Computed values

formula, symmetry, case, functional, remark, result, experiment
delafossite LaCuO₂, -, -, DFT (PBEsol), -, "lowest optical phonon frequency at Γ (imaginary shown as negative) 114.6 cm⁻¹; κ_L (⊥ c, 300 K) 12.51 W/(m K)", -
2H-SiC, P6₃mc, (0001) in-plane biaxial strain of -0.8%, DFT (PBEsol), without LO-TO splitting, highest-frequency Γ mode without LO–TO splitting 833 cm⁻¹, "unstrained SiC (3-layer polytype, F-43m): highest zone-centre phonon = 795 cm⁻¹ (Raman)"
SnHgS₂, P4̄m2, -, WC, -, theoretical VBM–CBM gap 0.00 eV, -
antifluorite Na₂Se, -, -, PBEsol+SOC, -, harmonic mean of the directional hole effective masses 0.686 m_0, -